How well do first-principles methods describe B10F12 (I41/a)?

Volume: calculated: r2SCAN+rVV10 11.78 Å³/atom | expt.: 12.87 Å³/atom (diffraction)